formula; symmetry; system; method; volume per atom [Å3/atom]; experimental value
BeHg4Te5; I-4; +2.4% biaxial strain in the (001) plane; PBEsol; 32; -
AgAuS; P21/m; -; rev-vdW-DF2; 22; -
Sb₄Te₃; R-3m; -; r2SCAN; 33; -
AgPd₂Zn; P4/mmm; started as Cmmm; rMS-RPBEl; 15; -
Ta₂Nb₃Au; Cmmm; -; MACE-MPA-0 (machine-learned potential); 18; -
Au₃Mg₄; I4/mmm; -; PBEsol; 18; -
KAuH₂S₂; Pm; -; r2SCAN; 20; -
TaAsTe; Immm; -; PBEsol; 20; -
CoIrPt₄Al₈; C2/m; -1.6% biaxial strain in the (010) plane; PBEsol; 15; -
In₆BSb₇; R3; -; HISS; 31; -
Sn4SiGe3; R3m; +0.75% uniaxial strain along [0001]; r2SCAN; 29; -
Nb₄P₅; I4/m; -; GAM; 16; -
Zr₃Hf₃GeSi₂; P-62m; -; PET-OMat-S (machine-learned potential); 20; -
CdIn₄P₄S; R3m; +2% biaxial strain in the (0001) plane; PBEsol; 26; -
NiPS₃; C2/m; +3% uniaxial strain along [100]; r²SCAN+rVV10; 19; -
Mn₃Pt; P6₃/mmc; -; r2SCAN; 12; Mn3Pt (Pm-3m): volume 14.08 Å³/atom (diffraction)